Computed values

KYS₂(112̄0) slab [R3̄m, #166], 4.0 Å film; HSE06@PBE; theoretical minimum vertical band gap 4.088 eV
Cu2ZnSnS4 [I-4], neutral Sn vacancy, 32-atom cell, from the pure elements; PBE; defect formation energy 3.1 eV
BN [P6̄m2, #187], neutral vacant boron site (Va_{B}) (site 1 of 2), 48-atom cell; SCAN; net μ_spin per cell 3 Bohr magnetons; max. atomic spin moment ms 0.611 Bohr magnetons
zinc-blende CdS [F-43m]; PBEsol; polycrystalline Poisson's ratio ν (Hill average) 0.370; vL (polycrystal) 4.187 km/s; vt (polycrystal) 1.904 km/s; Debye temperature (elastic) 219.0 K; vs experiment: CdS (P63mc): Poisson's ratio = 0.364 (isotropic average of measured elastic constants), transverse speed of sound = 1.8 km/s (300 K); CdS (wurtzite, P63mc): longitudinal speed of sound = 4.24 km/s, Debye temperature = 215 K (calorimetric, low-temperature limit)